Calculated properties

ZnSe (zinc selenide) (R3m) / LC-ωPBE / calculated band gap Eg 7.22 eV; vs experimental value: ZnSe (F-43m): band gap 2.58 eV (298 K, direct)
InZnScO4 (Imma) / evGW0@r2SCAN / calculated band gap Eg 4.28 eV
CuAlRu2 (R-3m) / HISS / calculated band gap Eg 0.00 eV
Ga2Zn2Y (I4/mmm), under 4.5 GPa pressure / LDA (VWN) / calculated band gap Eg 0.00 eV
Cd6Te5Se (Cm), +1.5% biaxial strain in the (010) plane / TPSSh / calculated band gap Eg 1.14 eV
hcp argon (P6_3/mmc), under 2 GPa pressure / HSE06+D3 / calculated band gap Eg 10.60 eV; vs experimental value: Ar (Fm-3m) at ambient pressure: optical gap 12.06 eV (n=1 exciton in vacuum-ultraviolet absorption)
B3 beryllium sulfide, under biaxial strain of +3% in the (001) plane / DD-r2SCANH / calculated band gap Eg 4.34 eV; vs experimental value: unstrained BeS (F-43m): band gap 5.5 eV
RaPbSe2 (R-3m) / r2SCAN+SOC / calculated band gap Eg 1.39 eV
cotunnite hafnia / DD-RSH-CAM+SOC / calculated band gap Eg 5.85 eV; vs experimental value: HfO2 (monoclinic, P21/c): band gap 5.8 eV
TiIrPtCo (Pmmm) / HSE06 hybrid DFT / calculated band gap Eg 0.00 eV
Al2Ga2Ba2Se7S (Cm) / DD-r2SCANH / calculated band gap Eg 3.62 eV
In2ScYN4 (P4mm), uniaxial [001] strain of -1% / TASK / calculated band gap Eg 1.41 eV
MgZn2O3 (Imm2) / mTASK / calculated band gap Eg 3.08 eV; vs experimental value: MgZn2O3 (alloy, P63mc): band gap 3.99 eV (film, optical transmission)
Ga2BiSbO8 (Immm) / DFT-LDA / calculated band gap Eg 0.00 eV
NbZr2B6 (P6/mmm) / MS1 / calculated band gap Eg 0.00 eV
MgZn3S3Se (Amm2), -3% biaxial strain in the (001) plane / PBEsol0 / calculated band gap Eg 3.66 eV
CdTe (cadmium telluride), uniaxial [001] strain of +1% / RS-DDH / calculated band gap Eg 1.28 eV; vs experimental value: unstrained CdTe (F-43m): band gap 1.49 eV (300 K)
GaRaO6I (P312) / HSEsol / calculated band gap Eg 4.15 eV
HfVS4 (P-6m2), same cell size and shape as WHfS4 / PBEsol+DMFT / calculated band gap Eg 0.00 eV
GaN (gallium nitride) / DD-r2SCANH / calculated band gap Eg 3.69 eV; vs experimental value: band gap 3.4 eV (2H)
PtPdSr2H8 (C2/m) / HSE06 hybrid DFT / calculated band gap Eg 2.44 eV
PtCo3GeSi3 (R3), same cell size and shape as Co3NiGeSi3 / optB86b-vdW / calculated band gap Eg 0.00 eV
Zr3Y (Pmm2) / HSE06 hybrid DFT / calculated band gap Eg 0.00 eV
Zn3Mo (Pm-3m) / optB88-vdW / calculated band gap Eg 0.00 eV